trigonal ScIn2N3 [P-3m1, trigonal], under biaxial strain of -2.25% in the (0001) plane, other dimensions fixed | DFT-HSE06 | calculated Eg (direct) 2.469 eV
orthorhombic MgSnS3 [Pnma, orthorhombic] | DFT-HSE06 | calculated Eg (direct) 1.369 eV
LaLuCo2Si2 [Imma], +1.2% uniaxial strain along [100] | DFT-HSE06 (remark: doubtful) | calculated Eg (direct) 0.564 eV
monoclinic Li6YLuP4 [C2/m, monoclinic] | HISS | calculated Eg (direct) 1.093 eV | harmonic average of the effective mass of holes over crystal directions 0.319 m_0
SiGe [C2/m], at 2 GPa | HSE12 | calculated Eg (direct) 1.595 eV
cubic CsO4Cl [F-43m] | RS-DDH | calculated Eg (direct) 10.03 eV
orthorhombic GaAl3P3As [Amm2, orthorhombic] | N12-SX | calculated Eg (direct) 2.212 eV
tetragonal SnSi5 [I-4m2, tetragonal], uniaxially strained by +3.6% along [110] | rMGGAC | calculated Eg (direct) 0.556 eV
Al2PAs [P-4m2], at 2 GPa | DFT-HSE06 | calculated Eg (direct) 2.120 eV
In3Ga2P4As [Imm2], -1.5% biaxial strain in the (001) plane, other dimensions held | DFT (LDA) | calculated Eg (direct) 0.451 eV
MgCdSSe [P3m1] | GLLB-SC | calculated Eg (direct) 2.546 eV
trigonal Hf2SnS4Se2 [P-3m1, trigonal], +3.6% [0001]/[1-100] shear strain | SCAN+rVV10 | calculated Eg (direct) 1.211 eV
double perovskite strontium aluminum niobate | LDA (VWN) | calculated Eg (direct) 3.077 eV
Ba3S2Se [P-3m1] | WC | calculated Eg (direct) 2.022 eV
Ba2CdH6 [Fm-3m] | DD-RSH-CAM | calculated Eg (direct) 3.053 eV
monoclinic Sc2InGaN4 [P2/m, monoclinic], under biaxial strain of +2.4% in the (001) plane, other dimensions fixed | vdW-DF3-opt2 | calculated Eg (direct) 1.766 eV
tetragonal ScGaAlN3 [I4mm, tetragonal], biaxially strained by +4.5% in the (110) plane | rev-vdW-DF2 | calculated Eg (direct) 0.840 eV
trigonal Cd3SSe2 [P3m1, trigonal] | SOGGA | calculated Eg (direct) 0.607 eV
orthorhombic silver sesquioxide (Ag2O3) [Fdd2, orthorhombic], under biaxial strain of -3% in the (100) plane, other dimensions fixed | optB88-vdW (remark: doubtful: it relaxed to a cell whose proportions differ from the given one's by over 8%) | calculated Eg (direct) 0.512 eV
orthorhombic Ga5AlSb6 [Pmm2, orthorhombic] | TASK | calculated Eg (direct) 0.982 eV
α-cadmium diphosphide | M05-2X | calculated Eg (direct) 4.336 eV [experimental value: CdP2 (P43212): band gap 2.02 eV (single crystal, 293 K)]
monoclinic Rb2TiCl2I4 [C2/m, monoclinic] | DFT-r2SCAN | calculated Eg (direct) 1.225 eV
beta-tellurium(VI) oxide, uniaxially strained by -1.6% along [0001] | DFT (LDA) | calculated Eg (direct) 1.370 eV
BiSBr [P21/m], -1.6% biaxial strain in the (100) plane | evGW@r²SCAN | calculated Eg (direct) 3.162 eV [experimental value: BiSBr (Pnma): smallest direct gap 1.97 eV (nanostructure, diffuse reflectance)]